Calculated properties

C40 VSi2 in P6422, (0001) surface, 12.6 Å film by DFT-LDA (remark: doubtful) -> electron work function 4.38 eV; vs expt.: VSi2 (P6222): work function = 3.2 eV (298 K)
body-centered cubic Au, (1 1 1) slab, d_slab = 17.8 Å by PBE+SOC -> electron work function 4.84 eV; vs expt.: Au (Fm-3m): work function = 5.31 eV ((111) face)
Y2C2IBr in Cm, sheet, 2 layers by DFT-LDA (remark: doubtful) -> electron work function 4.62 eV
IrPdSi2 in Pmn21, (1 0 0) slab, d_slab = 8.7 Å by r2SCAN+rVV10 -> electron work function 4.90 eV
VMoCo2Si2 in Pmn21, (1 0 0) slab, d_slab = 7.1 Å by DFT (PBEsol) -> electron work function 4.76 eV
MoNi, (101)-oriented slab, around 11 Å thick, {111} surface in the parent cubic setting, substitutional Pt on the outermost Ni sites by DFT (PBE) -> electron work function 5.03 eV
IrCoSi4 in R-3m, (11-20) slab, d_slab = 3.9 Å by DFT (PBEsol) -> electron work function 4.93 eV
CaC2 in Cmcm, (0 0 1) slab, d_slab = 11.9 Å by DFT (PBE) -> electron work function 2.40 eV
Cu2ZrP2 in P-3m1, (0001) slab, d_slab = 6.1 Å by RPBE -> electron work function 4.14 eV
Ge3Si3C2 in P3m1, (11-20) slab, d_slab = 5.0 Å by DFT (PBEsol) -> electron work function 4.83 eV
C40 TaSi2 in P6422, (0001) surface, 10.9 Å film by DFT (PBE) -> electron work function 4.17 eV; vs expt.: TaSi2 (P6222): work function = 4.71 eV (298 K)
Co2Cu2Al in Imm2, (1 1 0) slab, d_slab = 8.3 Å by r2SCAN meta-GGA -> electron work function 4.72 eV
NiW in P4/mmm, (110) surface, 11.2 Å film by DFT (PBE) -> electron work function 4.35 eV
PdNi in R-3m, (10-11) surface, 4.6 Å film by r2SCAN meta-GGA -> electron work function 4.86 eV
RuCuAl4 in R-3m, (11-20) slab, d_slab = 8.2 Å by DFT (PBE) -> electron work function 4.47 eV
LaIn3 in Pm-3m, (1 1 1) slab, d_slab = 5.4 Å by revPBE -> electron work function 3.26 eV